Simulation summary

Within RPBE, β-silicon nitride (at 10 GPa) is found to have a cell volume per atom of 10.3 Å³/atom. As measured, Si3N4 (P63/m) at ambient pressure has a volume of 10.42 Å³/atom (diffraction). Hf2CoNi2Si4 (space group Imm2) (at 6 GPa) was studied in r2SCAN, where its cell volume per atom equals 13.9 Å³/atom. copper gallium oxide (CuGaO$_2$) (space group R3m) (at 3 GPa) was studied in PBE, where its cell volume per atom equals 12.2 Å³/atom. In the lab, CuGaO2 (R-3m) at ambient pressure shows a volume of 11.32 Å³/atom (diffraction). Within r2SCAN, Pb$_2$ZrSnO$_6$ (space group P4/mmm) (at 8 GPa) is found to have a cell length a of 4.075 Å, a lattice constant c of 8.085 Å, a density of 8.909 g/cc and a mean nearest-neighbour distance of 2.186 Å. Ga (space group I-43d) (-1.5% uniaxial strain along [110]) was studied in PBE, where its density equals 6.116 g/cc, its mean nearest-neighbour distance equals 2.832 Å, its smallest first-neighbour distance of gallium equals 2.827 Å, its distance from gallium to the furthest atom in its first coordination sphere equals 2.882 Å and its mean transverse strain ε$_{trans}$ equals 0.753 %. Measurements on unstrained Ga (alpha (A11), Cmce) find a density of 5.91 g/cm³. Within PBEsol, ordered W$_{0.5}$Mo$_{0.5}$N (space group P$\bar{3}$m1) (-1% biaxial strain in the (0001) plane) is found to have a cell length a of 2.803 Å, a lattice constant c of 5.733 Å, a density of 13.10 g/cc, a mean nearest-neighbour distance of 2.160 Å, a smallest first-neighbour distance of nitrogen of 2.159 Å and a distance from nitrogen to the furthest atom in its first coordination sphere of 2.165 Å. Within PBE, BST50 (BaSrTi$_2$O$_6$) (space group I4mm) is found to have an electron effective mass of 0.58 m₀. Within PBE, zinc oxide (ZnO) (space group P4$_2$/mmc) is found to have an E$_{form}$ of -1.10 eV atom⁻¹. In experiments on ZnO (zincite, P63mc), the formation enthalpy is -348.28 kJ/mol (298 K). Within PBE+D4, α-MgH2 (space group P42/mnm) (at 16 GPa) is found to have an electron effective mass of 0.65 m₀. Within PBEsol, Mg2SSe (space group P4/mmm) (-1.5% uniaxial strain along [110]) is found to have a cell length a of 3.740 Å, a lattice constant c of 5.332 Å, a density of 3.554 g/cc, a mean nearest-neighbour distance of 2.620 Å, a smallest first-neighbour distance of selenium of 2.620 Å and a distance from selenium to the furthest atom in its first coordination sphere of 2.669 Å. Within HSE06, titanium dioxide (TiO$_2$) (space group P4$_2$/nmc) (on the lattice of HfO2) is found to have a theoretical smallest valence-to-conduction band gap at the same k-point of 3.553 eV. Experiment gives unstrained TiO2 (anatase, I41/amd) a smallest direct gap of 3.5 eV. HfTi3O8 (space group P2/m) was studied in GFN1-xTB (tight binding), where its electron effective mass equals 1.43 m₀. PtGeNi$_2$Si$_4$ (space group P2/m) was studied in LDA, where its cell volume per atom equals 14.1 Å³/atom. Within LDA, a nanosheet of MgZnPI (+3% uniaxial strain in its plane, at right angles to a shortest lattice vector, other dimensions held) (remark: doubtful) is found to have a valence band maximum below the vacuum level of 3.41 eV. L12 MnPt$_3$ (space group Pm$\bar{3}$m) (spins ferromagnetic) was studied in optB88-vdW, where its density of states N(E) averaged over approximately E$_F$ ± 0.4 eV equals 0.822 states/eV per atom, its spin polarization near E$_F$ equals 27.94 % and its max. atomic spin moment m$_s$ equals 3.744 μB. Measurements on MnPt3 (Cu3Au type, Pm-3m) find an ordered moment of 3.64 μB (for Mn). Within revPBE, a nanosheet of LiO$_4$Br is found to have a valence band maximum below the vacuum level of 7.78 eV.